Computed values

NaAu3Se2 in P-3m1 was studied in PBEsol+D3(BJ), where its Debye temperature from elastic constants equals 120.5 K.
cubic Hf$_3$N$_4$ in No. 227 was studied in WC, where its theoretical VBM–CBM gap equals 0.8 eV. Experimentally, Hf3N4 (I-43d) has a band gap of 2.05 eV (soft X-ray absorption and emission spectroscopy).